{"compound": "AlNbO4", "space_group": "Pbcn", "system": "-2.4% biaxial strain in the (001) plane", "method": "r²SCAN", "a-axis length [angstrom]": 4.371, "lattice constant b [angstrom]": 11.03, "lattice parameter c [angstrom]": 4.859, "crystal density [g/cm^3]": 5.215, "nearest-neighbor distance averaged over all atoms [angstrom]": 1.875, "shortest Nb–neighbor distance in the first coordination shell [angstrom]": 1.896}
{"compound": "Ti3W3Al2C4", "space_group": "P-3m1", "method": "GGA-PBE", "a-axis length [angstrom]": 3.027, "lattice parameter c [angstrom]": 18.74, "crystal density [g/cm^3]": 8.903, "nearest-neighbor distance averaged over all atoms [angstrom]": 2.231}
{"compound": "Ni3Co3Fe2", "space_group": "Pmc2_1, no. 26", "method": "GGA-PBEsol", "a-axis length [angstrom]": 3.504, "lattice constant b [angstrom]": 9.817, "lattice parameter c [angstrom]": 4.906, "crystal density [g/cm^3]": 9.141, "nearest-neighbor distance averaged over all atoms [angstrom]": 2.447, "shortest Co–neighbor distance in the first coordination shell [angstrom]": 2.442}
{"compound": "FeLaO3", "space_group": "R-3c, no. 167", "system": "FM ordering", "method": "GGA-PBEsol", "a-axis length [angstrom]": 5.442, "lattice parameter c [angstrom]": 13.09, "crystal density [g/cm^3]": 7.204, "nearest-neighbor distance averaged over all atoms [angstrom]": 2.035, "expt.": "FeLaO3 (orthorhombic perovskite, Pbnm setting, Pnma): density = 6.656 g/cm³ (X-ray density)"}
{"compound": "Al2Fe3Ba3", "space_group": "P6_3/mmc, no. 194", "method": "GGA-PBE", "a-axis length [angstrom]": 6.088, "lattice parameter c [angstrom]": 13.27}
{"compound": "AlNi6Ru", "space_group": "P4/mmm, no. 123", "system": "ε_[110] = +1.6%, uniaxial", "method": "GGA-PBE", "a-axis length [angstrom]": 5.086, "lattice parameter c [angstrom]": 3.594, "crystal density [g/cm^3]": 8.579, "nearest-neighbor distance averaged over all atoms [angstrom]": 2.526, "shortest Ni–neighbor distance in the first coordination shell [angstrom]": 2.523, "d_max from Ni to its first coordination shell [angstrom]": 2.564}
{"compound": "Si2N2O", "space_group": "Cmc2_1, no. 36", "system": "biaxial ε∥ = +1%, (100) plane", "method": "GGA-PBEsol", "a-axis length [angstrom]": 8.892, "lattice constant b [angstrom]": 5.576, "lattice parameter c [angstrom]": 4.916, "crystal density [g/cm^3]": 2.730, "nearest-neighbor distance averaged over all atoms [angstrom]": 1.673, "shortest O–neighbor distance in the first coordination shell [angstrom]": 1.632, "expt.": "Si2N2O (Cmc21): a = 8.843, b = 5.473, c = 4.835 Å (on the paper's own axes); unstrained Si2N2O (Cmc21): density = 2.8 g/cm³ (theoretical (fully dense) density)"}
{"compound": "ordered Si0.5Ge0.25Sn0.25", "space_group": "Pm, no. 6", "system": "biaxial ε∥ = +4.5%, (010) plane", "method": "GGA-PBE", "a-axis length [angstrom]": 7.453, "lattice constant b [angstrom]": 4.037, "lattice parameter c [angstrom]": 7.489, "crystal density [g/cm^3]": 3.864, "nearest-neighbor distance averaged over all atoms [angstrom]": 2.508, "shortest Si–neighbor distance in the first coordination shell [angstrom]": 2.442}
{"compound": "γ-GaSe", "system": "biaxial ε∥ = +1.6%, (0001) plane", "method": "PBE+D3(BJ)", "a-axis length [angstrom]": 3.840, "lattice parameter c [angstrom]": 23.54, "crystal density [g/cm^3]": 4.928, "nearest-neighbor distance averaged over all atoms [angstrom]": 2.476, "shortest Se–neighbor distance in the first coordination shell [angstrom]": 2.499, "d_max from Se to its first coordination shell [angstrom]": 2.500, "expt.": "unstrained GaSe (hexagonal, P63/mmc): density = 5.03 g/cm³; unstrained GaSe (γ, R3m): a = 3.755, c = 23.92 Å"}
{"compound": "NbHfNO3", "space_group": "P2_1, no. 4", "system": "biaxial ε∥ = -1.5%, (001) plane", "method": "r²SCAN", "a-axis length [angstrom]": 4.970, "lattice constant b [angstrom]": 5.003, "lattice parameter c [angstrom]": 5.335, "crystal density [g/cm^3]": 8.440, "nearest-neighbor distance averaged over all atoms [angstrom]": 1.996, "shortest Nb–neighbor distance in the first coordination shell [angstrom]": 1.925}
{"compound": "RbCoS2O8", "space_group": "C2/m", "method": "PBE+U", "a-axis length [angstrom]": 8.793, "lattice constant b [angstrom]": 5.160, "lattice parameter c [angstrom]": 8.393, "∠(a, c) of the conventional cell [degrees]": 90.50}
{"compound": "ordered YSc0.5In0.5N2", "space_group": "Cm, no. 8", "system": "ε_[100] = -2.25%, uniaxial", "method": "GGA-PBE", "a-axis length [angstrom]": 10.90, "lattice constant b [angstrom]": 3.390, "lattice parameter c [angstrom]": 5.875, "crystal density [g/cm^3]": 6.096, "nearest-neighbor distance averaged over all atoms [angstrom]": 2.310, "shortest Sc–neighbor distance in the first coordination shell [angstrom]": 2.236}
{"compound": "Mn3PtCu2Al6", "space_group": "P2/m", "system": "at 4.5 GPa", "method": "GGA-PBE", "a-axis length [angstrom]": 7.310, "lattice constant b [angstrom]": 2.785, "lattice parameter c [angstrom]": 8.326, "crystal density [g/cm^3]": 6.870, "nearest-neighbor distance averaged over all atoms [angstrom]": 2.563}
{"compound": "ordered Si0.5Ge0.5", "space_group": "Cm, no. 8", "system": "biaxial ε∥ = +2.4%, (001) plane", "method": "GGA-PBEsol", "a-axis length [angstrom]": 13.34, "lattice constant b [angstrom]": 4.027, "lattice parameter c [angstrom]": 6.724, "crystal density [g/cm^3]": 3.774, "nearest-neighbor distance averaged over all atoms [angstrom]": 2.412, "shortest Ge–neighbor distance in the first coordination shell [angstrom]": 2.406}
{"compound": "WTaSe4", "space_group": "P-6m2, no. 187", "system": "biaxial ε∥ = +0.5%, (0001) plane", "method": "rev-vdW-DF2", "a-axis length [angstrom]": 3.393, "lattice parameter c [angstrom]": 12.95, "crystal density [g/cm^3]": 8.760, "nearest-neighbor distance averaged over all atoms [angstrom]": 2.579, "shortest Ta–neighbor distance in the first coordination shell [angstrom]": 2.594, "d_max from Ta to its first coordination shell [angstrom]": 2.594, "expt.": "unstrained W0.50Ta0.50Se2 (alloy, CdCl2 type, R-3m): density = 8.999 g/cm³ (powder, X-ray density)"}
{"compound": "AgInF2Cl2", "space_group": "P4mm, no. 99", "system": "at 2 GPa", "method": "PBE+D3(BJ)", "a-axis length [angstrom]": 3.667, "lattice parameter c [angstrom]": 7.597, "crystal density [g/cm^3]": 5.390, "nearest-neighbor distance averaged over all atoms [angstrom]": 2.419, "shortest F–neighbor distance in the first coordination shell [angstrom]": 2.118, "d_max from F to its first coordination shell [angstrom]": 2.118}
{"compound": "Zr3CN", "space_group": "R3c, no. 161", "method": "GGA-PBE", "a-axis length [angstrom]": 5.712, "lattice parameter c [angstrom]": 15.96, "crystal density [g/cm^3]": 6.621, "nearest-neighbor distance averaged over all atoms [angstrom]": 2.286, "shortest Zr–neighbor distance in the first coordination shell [angstrom]": 2.281, "d_max from Zr to its first coordination shell [angstrom]": 2.338}
{"compound": "CuSrOS", "space_group": "Pm, no. 6", "system": "ε_[100] = -1%, uniaxial", "method": "DFT-LDA", "a-axis length [angstrom]": 6.312, "lattice constant b [angstrom]": 3.377, "lattice parameter c [angstrom]": 6.441, "crystal density [g/cm^3]": 4.963, "nearest-neighbor distance averaged over all atoms [angstrom]": 2.104, "shortest S–neighbor distance in the first coordination shell [angstrom]": 2.139}
{"compound": "Zn2CdMg3O6", "space_group": "Cm, no. 8", "method": "GGA-PBEsol", "a-axis length [angstrom]": 17.28, "lattice constant b [angstrom]": 3.308, "lattice parameter c [angstrom]": 5.250, "crystal density [g/cm^3]": 4.561, "nearest-neighbor distance averaged over all atoms [angstrom]": 1.985, "∠(a, c) of the conventional cell [degrees]": 90.25}
{"compound": "antiperovskite AlTi3N", "method": "GGA-PBEsol", "a-axis length [angstrom]": 4.087, "crystal density [g/cm^3]": 4.490, "nearest-neighbor distance averaged over all atoms [angstrom]": 2.213, "shortest Al–neighbor distance in the first coordination shell [angstrom]": 2.890, "d_max from Al to its first coordination shell [angstrom]": 2.890, "expt.": "a = 4.112 Å (powder)"}
{"compound": "cubic MoSrO3", "method": "GGA-PBEsol", "a-axis length [angstrom]": 3.948, "crystal density [g/cm^3]": 6.250, "nearest-neighbor distance averaged over all atoms [angstrom]": 2.137, "expt.": "a = 3.975 Å (perovskite), density = 6.127 g/cm³ (cubic perovskite, theoretical density)"}
{"compound": "edgarbaileyite (Hg6Si2O7)", "system": "biaxial ε∥ = -1%, (010) plane", "method": "GGA-PBEsol", "a-axis length [angstrom]": 11.72, "lattice constant b [angstrom]": 7.748, "lattice parameter c [angstrom]": 5.967, "crystal density [g/cm^3]": 9.015, "nearest-neighbor distance averaged over all atoms [angstrom]": 1.836, "shortest Hg–neighbor distance in the first coordination shell [angstrom]": 2.129, "expt.": "Hg6Si2O7 (C2/m): a = 11.755, b = 7.678, c = 5.991 Å (single crystal, single-crystal X-ray diffraction, on the paper's own axes); unstrained Hg6Si2O7 (edgarbaileyite, C2/m): density = 9.4 g/cm³ (directly measured)"}
{"compound": "Si2CGe", "space_group": "P3m1, no. 156", "method": "GGA-PBEsol", "a-axis length [angstrom]": 3.484, "lattice parameter c [angstrom]": 11.80, "crystal density [g/cm^3]": 3.771, "nearest-neighbor distance averaged over all atoms [angstrom]": 2.039}
{"compound": "BaGe", "space_group": "Cmcm", "method": "DFT-LDA", "a-axis length [angstrom]": 4.938, "lattice constant b [angstrom]": 11.80, "lattice parameter c [angstrom]": 4.175, "crystal density [g/cm^3]": 5.732, "nearest-neighbor distance averaged over all atoms [angstrom]": 2.967, "expt.": "a = 5.057, b = 11.942, c = 4.299 Å (diffraction, on the paper's own axes)"}
{"compound": "SnSiSe4", "space_group": "C2", "system": "-0.5% biaxial strain in the (001) plane", "method": "GGA-PBEsol", "a-axis length [angstrom]": 5.757, "lattice constant b [angstrom]": 11.69, "lattice parameter c [angstrom]": 10.88, "crystal density [g/cm^3]": 4.216, "nearest-neighbor distance averaged over all atoms [angstrom]": 2.353, "shortest Si–neighbor distance in the first coordination shell [angstrom]": 2.264}
{"compound": "ordered Cu2Sb0.5As0.5", "space_group": "P4mm, no. 99", "method": "GGA-PBE", "a-axis length [angstrom]": 3.944, "lattice parameter c [angstrom]": 6.049, "crystal density [g/cm^3]": 7.959, "nearest-neighbor distance averaged over all atoms [angstrom]": 2.555}
{"compound": "Pb5Sb", "space_group": "R32, no. 155", "method": "GGA-PBEsol", "a-axis length [angstrom]": 5.961, "lattice parameter c [angstrom]": 17.05, "crystal density [g/cm^3]": 10.99, "nearest-neighbor distance averaged over all atoms [angstrom]": 3.432}
{"compound": "Pb2ZnS2Te", "space_group": "I4mm", "method": "GGA-PBE", "a-axis length [angstrom]": 4.077, "lattice parameter c [angstrom]": 21.00, "crystal density [g/cm^3]": 6.388, "nearest-neighbor distance averaged over all atoms [angstrom]": 2.742, "shortest S–neighbor distance in the first coordination shell [angstrom]": 2.287, "d_max from S to its first coordination shell [angstrom]": 3.004}
{"compound": "Mo3TiN4", "space_group": "P2/m, no. 10", "system": "biaxial ε∥ = -2.4%, (100) plane", "method": "r²SCAN", "a-axis length [angstrom]": 5.029, "lattice constant b [angstrom]": 2.790, "lattice parameter c [angstrom]": 5.487, "crystal density [g/cm^3]": 8.449, "nearest-neighbor distance averaged over all atoms [angstrom]": 2.125, "shortest N–neighbor distance in the first coordination shell [angstrom]": 2.105}
{"compound": "PbMn4O8", "space_group": "C2/m, no. 12", "method": "PBE+U", "a-axis length [angstrom]": 12.54, "lattice constant b [angstrom]": 3.211, "lattice parameter c [angstrom]": 10.20, "∠(a, c) of the conventional cell [degrees]": 123.8}
{"compound": "BC8 Ge", "system": "at 4 GPa", "method": "GGA-PBEsol", "a-axis length [angstrom]": 6.826, "crystal density [g/cm^3]": 6.068, "nearest-neighbor distance averaged over all atoms [angstrom]": 2.442, "shortest Ge–neighbor distance in the first coordination shell [angstrom]": 2.442, "d_max from Ge to its first coordination shell [angstrom]": 2.449, "relative volume change [%]": -5.252, "expt.": "Ge (BC8, Ia-3): a = 6.932 Å (298 K, metastable, recovered from high pressure, powder X-ray diffraction); Ge (δ, cubic, Ia-3): density = 5846 kg/m³, or 5.846 g/cm³ (metastable, decompressed from high pressure)"}
{"compound": "MnInSr2O5", "space_group": "Ima2, no. 46", "method": "PBE+U", "a-axis length [angstrom]": 17.43, "lattice constant b [angstrom]": 5.484, "lattice parameter c [angstrom]": 5.427}